Simulation summary

With GGA-PBEsol, we obtain for theta-Al2O3 in C2/m a volume per atom of 9 Å³/atom. As measured, Al2O3 (C2/m) has a volume of 9.37 Å³/atom (diffraction).